Compound; Space group; Method; Cell volume per atom [Å3/atom]; measured
HfZrSi2O8; I-4m2; PBEsol; 11; -
BaHfS3; P3m1; PBE; 26; -
LiNiO2; I4_1/amd; PBE; 8; -
TiSnF8; Cmmm; PBE+D3(BJ); 13; -
W2MoSiGe5; C2; PBEsol; 15; -
InCu3O2; P2; PBE; 16; -
fluorite-type NiSi2; -; PBE; 13; volume 13.17 Å³/atom (diffraction)
GeCO4; P1; MACE-MPA-0 (machine-learned potential); 13; -